Computed values

NbSiC2 (Pm) by PET-OMAD-S (machine-learned potential) -> G_VRH 82.63 GPa, Young's modulus E in the Hill approximation 214.7 GPa, νH 0.299, isotropic aggregate VP 7.545 km s⁻¹, polycrystalline shear wave velocity 4.039 km s⁻¹, Debye temperature from elastic wave velocities 588.5 K
rock-salt InAs (Fm-3m), +1.6% uniaxial strain along [110], other dimensions held by PBEsol -> DOS near EF (about ±0.2 eV) 0.573 states/eV per atom, average Fermi velocity 8.368 10⁵ m/s, strain energy per atom 2.022 meV per atom, applied uniaxial stress (σ > 0 for tension) 1.680 GPa
WRe (Cmmm), ε_biax = +1% in the (100) plane by PBE -> DOS near EF (about ±0.2 eV) 0.859 states/eV per atom, average Fermi velocity 6.654 10⁵ m/s, strain energy per atom 4.426 meV per atom, mean in-plane stress (negative in compression) 4.245 GPa
HgCuSTe (P-4m2) by MACE-MPA-0 (machine-learned potential) -> min. optical phonon freq. at Γ (imag. as negative) 15.31 cm^-1
bcc iron by EAM (force field) -> volume per atom 12 Å³ per atom; vs lab value: volume 11.76 Å³/atom (298 K, diffraction)
Ge2As2Te5 (P-3m1) by rev-vdW-DF2 -> volume per atom 28 Å³ per atom
ordered HfSiSe0.5S0.5 (P4mm) by MACE-MPA-0 (machine-learned potential) -> bulk modulus 131 GPa
AgCu2AuSn2 (I4mm), at 4.5 GPa by PBE -> DOS near EF (about ±0.2 eV) 0.295 states/eV per atom
MoMn (R-3m) by PBEsol (remark: not the ground state) -> volume per atom 13 Å³ per atom
Co2Pt3PdSi3 (Amm2) by MACE-MPA-0 (machine-learned potential) (remark: doubtful: it relaxed to a cell whose proportions differ from the given one's by over 8%) -> volume per atom 14 Å³ per atom
NaTaO3 (P4/mbm), at 8 GPa by PET-MAD-S 1.6+D3(BJ) (machine-learned potential) -> ΔH relative to Pm-3m -48.07 meV per atom
LaAlO3 (Imma), at 9 GPa by SevenNet-l3i5 (machine-learned potential) -> ΔH relative to Pm-3m -3.41 meV per atom